Computed values

With SG4, we obtain for ordered Hf$_{0.5}$Ti$_{0.5}$IrZnGa in P$\bar{4}$m2 a formation energy of -0.53 eV atom⁻¹.
Calculations on Ca$_4$Sn$_2$SeO$_7$ in Pm with DFT-PBEsol yield a formation energy of -2.32 eV atom⁻¹.
With PET-OMat-S (machine-learned potential), we obtain for BaYSb in P4/nmm a formation energy of -0.79 eV atom⁻¹.
Calculations on CsLiZnO2 in I-4m2 with DFT-r2SCAN yield a formation energy of -1.71 eV atom⁻¹.
Calculations on BaBi$_2$S$_2$O$_4$ in C2 with DFT-PBEsol yield a formation energy of -1.07 eV atom⁻¹.
With DFT-PBEsol, we obtain for Co$_2$NiSi$_6$ in P$\bar{3}$m1 a formation energy of -0.57 eV atom⁻¹.
With DFT (LDA), we obtain for ordered Ga$_{0.75}$Al$_{0.25}$As$_{0.5}$Sb$_{0.5}$ in P3m1 (remark: doubtful: it includes the strain energy of another functional's geometry) a formation energy of -0.21 eV atom⁻¹.
With DFT (LDA), we obtain for Ba$_2$In$_3$Ge in R$\bar{3}$m a formation energy of -0.57 eV atom⁻¹.
Calculations on WRuIr$_2$ in P4/mmm with PET-OMat-S (machine-learned potential) yield a formation energy of -0.27 eV atom⁻¹.
With r2SCAN+D3(BJ)-ATM, we obtain for InVO$_4$ in I4$_1$/a a formation energy of -2.25 eV atom⁻¹.
With PET-OMat-S (machine-learned potential), we obtain for In$_3$Al$_3$P$_5$Sb in Cm a formation energy of -0.33 eV atom⁻¹.
Calculations on RbK3S2 in P-4m2 with DFT-PBEsol yield a formation energy of -1.07 eV atom⁻¹.
With DFT-PBEsol, we obtain for Zn$_2$Sn in Fm$\bar{3}$m a formation energy of 0.16 eV atom⁻¹.
With DFT-r2SCAN, we obtain for Ga$_2$AlSb$_2$As in Imm2 a formation energy of -0.32 eV atom⁻¹.
Calculations on YSeCl in F$\bar{4}$3m with rSCAN yield a formation energy of -2.26 eV atom⁻¹.
Calculations on Ti$_6$W$_3$Ni$_2$Pd in Immm with DFT-PBEsol yield a formation energy of -0.23 eV atom⁻¹.
Calculations on HgCN$_2$ in R$\bar{3}$m with DFT-PBEsol yield a formation energy of 0.48 eV atom⁻¹. In experiments on HgCN2 (phase not stated), the formation enthalpy is 276 kJ/mol (298 K).
Calculations on Ca$_2$AsCl in P4/mmm with PET-MAD-S 1.6 (machine-learned potential) yield a formation energy of -1.90 eV atom⁻¹.
With r2SCAN+rVV10, we obtain for PbCdTe$_2$ in P3m1 a formation energy of -0.39 eV atom⁻¹.
With DFT-r2SCAN, we obtain for Rb$_2$TeBr$_3$Cl$_3$ in Cm a formation energy of -1.39 eV atom⁻¹.
With DFT-HSE06, we obtain for Zr$_2$TiVN$_4$ in P3m1 a formation energy of -1.47 eV atom⁻¹.
With TM, we obtain for delta′-Ti$_2$N in I4$_1$/amd a formation energy of -1.37 eV atom⁻¹. When Ti2N (P42/mnm) is measured, the formation enthalpy is -397.4 kJ/mol (handbook value quoted as experimental).
With DFT (LDA), we obtain for TiCu2 in Cmcm (remark: doubtful: it includes the strain energy of another functional's geometry) a formation energy of -0.12 eV atom⁻¹.
Calculations on CsMg$_4$As$_3$ in P4/mmm with DFT-r2SCAN yield a formation energy of -0.83 eV atom⁻¹.
With MACE-MPA-0 (machine-learned potential), we obtain for Nb$_4$Ni in C2/m a formation energy of 0.02 eV atom⁻¹.
With SCAN, we obtain for CdYSn$_2$ in P4/mmm a formation energy of -0.52 eV atom⁻¹.
With DFT-r2SCAN, we obtain for AgCuCdSnSe$_4$ in I$\bar{4}$ a formation energy of -0.43 eV atom⁻¹.
Calculations on MgSc$_2$SnO$_6$ in R3 with DFT (LDA) yield a formation energy of -3.19 eV atom⁻¹.
With r2SCAN+SOC, we obtain for Fr2Cs3RbH6 in Cm a formation energy of -0.24 eV atom⁻¹.
With DFT-HSE06, we obtain for YScGe$_2$O$_7$ in C2 a formation energy of -2.71 eV atom⁻¹.
Calculations on NaBiZr$_2$O$_6$ in Imm2 with SCAN+rVV10 yield a formation energy of -2.88 eV atom⁻¹.
With revTPSS, we obtain for Ag$_2$CaGeCl$_6$ in R3 (remark: doubtful: it includes the strain energy of another functional's geometry) a formation energy of -1.09 eV atom⁻¹.